Computed values

Calculations on BiPtTlO6 in P312 with TM yield a volume per atom of 13 Å^3/atom.
Calculations on NiAg6 in I4/mmm with DFT-PBEsol yield a minimum optical phonon frequency ω_min at the Γ point (imaginary modes negative) of 55.18 1/cm.
Calculations on AuTi3 in P4/mmm with hybrid DFT (HSE06) (remark: doubtful: it includes the strain energy of another functional's geometry) yield an E_f of -0.2 eV atom⁻¹.
Calculations on Ti5Zr2C3N4 in R3m (+2.4% biaxial strain in the (0001) plane) with DFT-PBEsol yield a density of electronic states g(E) within roughly 0.4 eV on either side of the Fermi level of 0.322 states/eV per atom, a strain energy of 18.87 meV/atom and an average of the two in-plane principal stresses (tension taken as positive) of 11.97 GPa.
Calculations on PtHfS4 in I4_1md with PBEsol+SOC yield a density of electronic states g(E) within roughly 0.4 eV on either side of the Fermi level of 0.433 states/eV per atom.
With DFT-PBEsol, we obtain for In4Li3RbH4 in Pm a mass per unit volume of 3.411 g cm⁻³, an average nearest-neighbor distance of 2.017 angstrom, a lattice parameter a of 7.303 angstrom, a b-axis length of 4.863 angstrom, a unit cell dimension c of 7.957 angstrom and a ∠(a, c) of the conventional cell of 101.1 deg.
Calculations on Mo3Se2Te4 in P-6m2 with rVV10 yield a volume per atom of 25 Å^3/atom.
With MACE-MPA-0+D3(BJ) (machine-learned potential), we obtain for Bi4Pt4Zr2Hf in Aem2 an arithmetic mean of the Voigt and Reuss shear moduli of 38.15 GPa, a modulus of elasticity (Hill average) of 102.6 GPa, a maximum phonon frequency at Γ (simulation cell) of 191.4 1/cm, an energy relative to the ordered I-42m structure of 7.971 meV/atom, an isotropic Poisson ratio (VRH) of 0.345 and a vL (polycrystal) of 3.631 km/s.
With DFT-PBEsol, we obtain for argyrodite Li6PSe5Cl (remark: doubtful) a mh* (harmonic average over directions) of 1.769 mₑ.
With M06-SX, we obtain for PdTeSe in Pmn2_1 a calculated energy band gap of 0.0 eV.
Calculations on C18H10S4 in P-1 with rVV10 yield a volume per atom of 12 Å^3/atom.
With hybrid DFT (HSE06), we obtain for MnCuS2 in P6_3/mmc a maximum local spin moment of 2.100 μB.
Calculations on GaCdMn2 in P4/mmm with DFT (r2SCAN) yield a magnetic moment per atom of 1.9 μB/atom.
With SevenNet-0 (machine-learned potential), we obtain for SnAsO4F in C2/m (remark: without LO-TO splitting) a highest-frequency Γ mode without LO–TO splitting of 903 1/cm.
Calculations on L21 Fe2MnSi with MACE-MPA-0 (machine-learned potential) yield an E_f of -0.3 eV atom⁻¹.
With TM, we obtain for InGa3PBi3 in Pmm2 a density of electronic states g(E) within roughly 0.2 eV on either side of the Fermi level of 0.118 states/eV per atom.
With PBE0, we obtain for Al3InAs3P in Amm2 (+3% shear strain between [100] and [001]) a lowest photon energy hν with α ≥ 10 μm⁻¹ of 3.697 eV, a power reflection coefficient at 589 nm of 24.08 %, an index of refraction n for 589 nm light of 2.927, a k (589 nm) of 0.000, an index of refraction n for 193 nm light of 2.121 and a k (193 nm) of 3.007.
Calculations on iron distannide in Fddd (spins ferromagnetic) with DFT-PBEsol yield a volume per atom of 18 Å^3/atom. In experiments on FeSn2 (I4/mcm), the volume is 18.97 Å³/atom (diffraction).
Calculations on NbHf3O8 in Cmmm with DFT (r2SCAN) yield a mass per unit volume of 9.813 g cm⁻³, an average nearest-neighbor distance of 2.174 angstrom, a lattice parameter a of 7.140 angstrom, a b-axis length of 10.06 angstrom, a unit cell dimension c of 3.562 angstrom and a Nb-site bond length averaged over the 8 nearest neighbours of 2.169 angstrom.
With r2SCAN+SOC, we obtain for ZrCu6Al in P4/mmm an E_f of -0.1 eV atom⁻¹.
Calculations on BiCsSSe in R3m (+0.8% biaxial strain in the (0001) plane) with DFT-PBEsol yield a mh* (harmonic average over directions) of 0.717 mₑ, a strain energy of 0.785 meV/atom and an average of the two in-plane principal stresses (tension taken as positive) of 0.497 GPa.
Calculations on NiTiGe in P-6m2 with OFR2 yield an E_f of -0.6 eV atom⁻¹.
Calculations on rhombohedral sulfur with rev-vdW-DF2 yield a conduction-band effective mass of 0.80 mₑ.
Calculations on Mg7S2Se2Te3 in R3m (-1.5% biaxial strain in the (11-20) plane) with EV93 yield a calculated energy band gap of 2.2 eV.